Simulation summary

1. Mg4ZnO5 (space group I4/mmm): rigid-ion Morse (force field) (remark: without LO-TO splitting) ω_max(Γ) 683 1/cm
2. Li2MgSi2O6 (space group R-3), under 6 GPa: HSE06@PBE computed smallest valence-to-conduction band gap at the same k-point 8.341 eV
3. AuB3P3 (space group Pm): SCAN computed VBM–CBM gap 0.00 eV
4. scandium tantalate (space group P-4m2), under 5 GPa: LAK (remark: doubtful) CBM effective mass 0.73 m₀
5. Ti2NiSi6 (space group Immm): MACE-MPA-0 (machine-learned potential) (remark: without LO-TO splitting) ω_max(Γ) 332 1/cm
6. lead hafnate (space group P4mm): HSE computed VBM–CBM gap 3.26 eV; vs observed: PbHfO3 (perovskite, Pbam): band gap 3.4 eV (optical measurement)
7. boron nitride (space group Fmm2), -2.4% uniaxial deformation along [100]: LDA (remark: without LO-TO splitting) ω_max(Γ) 1461 1/cm; vs observed: unstrained BN (hexagonal, AA' stacking, P63/mmc): highest zone-centre phonon 1366 cm⁻¹ (Raman spectroscopy)
8. molybdenum mononitride (space group P-62m): GGA-PBE average volume per atom 10.9 Å3/atom; vs observed: MoN (P63mc): volume 10.01 Å³/atom (diffraction)
9. Cd3ZnS3Se (space group Imm2): Stillinger-Weber (force field) average volume per atom 24.2 Å3/atom
10. Ga4NPAs2 (space group Aem2): GFN1-xTB (tight binding) average volume per atom 20.3 Å3/atom
11. Mg2LaPd9 (space group R-3m): PET-OMat-S (machine-learned potential) average volume per atom 18.0 Å3/atom
12. Fe2Co4ZnSi (space group R-3m): PET-OMat-S (machine-learned potential) lowest zone-centre optic mode frequency (negative when imaginary) 146.6 1/cm
13. Pb2ZrTiO6 (space group P4mm): rev-vdW-DF2 (remark: doubtful) CBM effective mass 1.07 m₀
14. rock-salt AgBr (space group Fm-3m): GGA-PBEsol stiffness matrix element C44 6.71 GPa, Voigt-Reuss-Hill Poisson ratio ν_VRH 0.407, polycrystalline longitudinal sound velocity 3.126 km/s, aggregate shear-wave velocity VS 1.240 km/s, Debye characteristic temperature from elastic data 147.2 K; vs observed: C44 7.28 GPa (rock salt, single crystal), Poisson's ratio 0.401 (treated as isotropic solid), longitudinal speed of sound 2.9 km/s, Debye temperature 145 K (single crystal)
15. Al3GaSb2As2 (space group Pmm2): SevenNet-l3i5 (machine-learned potential) Debye characteristic temperature from elastic data 262.1 K
16. α-cristobalite germanium dioxide: PET-OMat-S+D3(BJ) (machine-learned potential) stiffness matrix element C44 43.30 GPa, Voigt-Reuss-Hill Poisson ratio ν_VRH 0.129, polycrystalline longitudinal sound velocity 3.645 km/s, aggregate shear-wave velocity VS 2.380 km/s, Debye characteristic temperature from elastic data 317.8 K; vs observed: GeO2 (amorphous): Poisson's ratio 0.192; GeO2 (rutile, P42/mnm): longitudinal speed of sound 8.56 km/s (293 K, Hill average of single-crystal elastic constants, ultrasonic pulse), transverse speed of sound 4.9 km/s (298 K); GeO2 (tetragonal, P42/mnm): Debye temperature 870 K
17. hexagonal nickel(II) telluride: GGA-PBEsol lowest zone-centre optic mode frequency (negative when imaginary) 99.72 1/cm
18. Zn6WTeN8 (space group Pm), +2.4% strain along the [001] axis, no transverse cell relaxation: GGA-PBEsol mean NN distance 1.968 angstrom, distance from nitrogen to the closest atom in its first coordination shell 1.873 angstrom, longest N–neighbour distance in the first coordination sphere 2.083 angstrom
19. GaInO3 (space group R-3): GGA-PBEsol computed smallest valence-to-conduction band gap at the same k-point 1.875 eV; vs observed: GaInO3 (β-Ga2O3 type, C2/m): band gap 3.3 eV (approximate)
20. molybdenum ditelluride, two-dimensional crystal, in-plane εxx = εyy = -1%: GGA-PBE E(ε) − E(0) 2.368 meV per atom, mean in-plane 2D stress (positive = tensile) -1.053 N/m
21. rock-salt cadmium sulfide (space group Fm-3m): AM05 computed smallest valence-to-conduction band gap at the same k-point 1.797 eV; vs observed: CdS (wurtzite, P63mc): band gap 2.42 eV (at Γ)
22. SiGe (space group Pmma): LDA bulk elastic modulus 85 GPa
23. GeSnO2 (space group P4mm): r2SCAN+rVV10 computed smallest valence-to-conduction band gap at the same k-point 2.199 eV
24. TaVC2 (space group P4/mmm): PET-OMat-S (machine-learned potential) G_VRH 190.3 GPa, Hill Young's modulus EH 471.1 GPa, stiffness matrix element C11 551.3 GPa, stiffness matrix element C12 208.9 GPa, stiffness matrix element C13 136.1 GPa, stiffness matrix element C33 630.3 GPa
25. Ag3CuIn4 (space group Pmm2): GGA-PBE DOS near EF (about ±0.2 eV) 0.376 states/eV per atom
26. Ba3Sc2O5F2 (space group I4/mmm): PBE0 computed smallest valence-to-conduction band gap at the same k-point 6.538 eV
27. tetragonal YOCl (space group P4/nmm): GGA-PBE average volume per atom 17.2 Å3/atom; vs observed: volume 16.75 Å³/atom (diffraction)
28. K3ClI2 (space group P-3m1), under biaxial strain of -2.4% in the (11-20) plane: r²SCAN average volume per atom 38.6 Å3/atom
29. Mg2AsI (space group R3m), ε_biax = +3% in the (0001) plane, all other strains zero: GGA-PBEsol E(ε) − E(0) 14.11 meV per atom, mean in-plane stress (negative in compression) 2.268 GPa
30. HfSnO4 (space group Cmmm): PW91 computed VBM–CBM gap 1.77 eV
31. SrRu2GeO6 (space group P4/mmm), under 2 GPa: r²SCAN (remark: doubtful) DOS near EF (about ±0.2 eV) 0.239 states/eV per atom, highest spin moment of any atom 1.029 μB
32. ScBiMn2O6 (space group R3): SevenNet-l3i5 (machine-learned potential) bulk elastic modulus 117 GPa